Sc3Au2CuZn3 [P-62m]
functional: PET-OMat-S (machine-learned potential)
remark: doubtful: it relaxed to a cell whose proportions differ from the given one's by over 8%
compression modulus: 92 GPa

Zr5Ti3N8 [Cmm2], molybdenum at the zirconium position (site 1 of 4), 1 in 10
functional: optPBE-vdW
density of electronic states g(E) within roughly 0.4 eV on either side of the Fermi level: 0.384 states/eV per atom

Mo2SiGe3 [Cm], (010) face, 8.2 Å film
functional: HSE06
calculated band gap Eg: 0.0 eV

Sc2TiRh3 [P4/mmm]
functional: r²SCAN
average volume per atom: 16 A^3/atom

La2Zn3Al6 [P31m], hafnium at the lanthanum position, 1 in 6
functional: rev-vdW-DF2
density of electronic states g(E) within roughly 0.4 eV on either side of the Fermi level: 0.268 states/eV per atom

thallium(I) orthoborate (Tl3BO3) [P6_3/m]
functional: r²SCAN
a-axis length: 9.319 Å
cell length c: 3.732 Å
expt.: a = 9.275, c = 3.775 Å (diffraction)

TiSe5 [Cmcm]
functional: vdW-DF3-opt1
remark: doubtful: the k-points may have missed a band edge, or a crossing of bands
calculated E_gap (HOMO-LUMO): 0.018 eV

CsAgC2 [P4_2/mmc]
functional: HSE06
calculated maximum bandgap in the neighbourhood of the Fermi energy: 3.466 eV
calculated E_gap (HOMO-LUMO): 3.466 eV